Q: What does HSE12s+SOC give for HfZrSnTe₆ (P3m1, #156)?
A: The density of states within about 0.2 eV of the Fermi level is 0.151 states/eV per atom.

Q: What does LDA (VWN) give for YPt3P (P4mm)?
A: The density of states within about 0.2 eV of the Fermi level is 0.457 states/eV per atom.

Q: What does N12 give for YbNi₂Si₂ (I4/mmm, #139)?
A: The density of states within about 0.2 eV of the Fermi level is 0.595 states/eV per atom.

Q: What does AM05 give for TiTaWPt (P4mm, #99)?
A: The density of states within about 0.2 eV of the Fermi level is 0.682 states/eV per atom and the mean Fermi velocity is 3.802 10⁵ m/s.

Q: What does r2SCAN give for SrMn₂P₂ (P3̄m1, #164) (remark: doubtful: it relaxed to a cell whose proportions differ from the given one's by over 8%)?
A: The density of states within about 0.2 eV of the Fermi level is 0.294 states/eV per atom, the spin polarisation near the Fermi level is -36.98 % and the largest spin moment on one atom is 4.379 μB.

Q: What does HSE06 give for TaV3Ga2C2 (P3m1)?
A: The density of states within about 0.2 eV of the Fermi level is 0.413 states/eV per atom.

Task: estimate the optB86b-vdW result for Nb₄V₂Mo₃ (P3̄m1, #164).
Answer: density of states within about 0.2 eV of the Fermi level 0.987 states/eV per atom

Task: estimate the HISS result for CaSr₃Zn₂ (P4mm, #99).
Answer: density of states within about 0.2 eV of the Fermi level 0.840 states/eV per atom

Task: estimate the r2SCAN result for Ag₃BiS₄ (I4̄2m, #121).
Answer: density of states within about 0.2 eV of the Fermi level 0.416 states/eV per atom

Q: What does r2SCAN+rVV10 give for PdTe (R3̄m, #166)?
A: The density of states within about 0.2 eV of the Fermi level is 0.485 states/eV per atom and the mean Fermi velocity is 7.982 10⁵ m/s.

Task: estimate the r2SCAN-L result for Ti₆In₂N (Fm3̄m, #225).
Answer: density of states within about 0.2 eV of the Fermi level 1.451 states/eV per atom

Task: estimate the LDA result for L12 FePd₃ (Pm3̄m, #221) (+1.5% isotropic strain within the (110) plane).
Answer: density of states within about 0.2 eV of the Fermi level 1.157 states/eV per atom, mean Fermi velocity 2.614 10⁵ m/s, spin polarisation near the Fermi level -54.94 %, largest spin moment on one atom 3.132 μB, energy relative to the unstrained cell 6.688 meV/atom and mean in-plane stress, positive in tension 5.334 GPa
In the lab, unstrained FePd3 (ordered AuCu3 type, Pm-3m) shows an ordered moment of 2.73 μB (for Fe).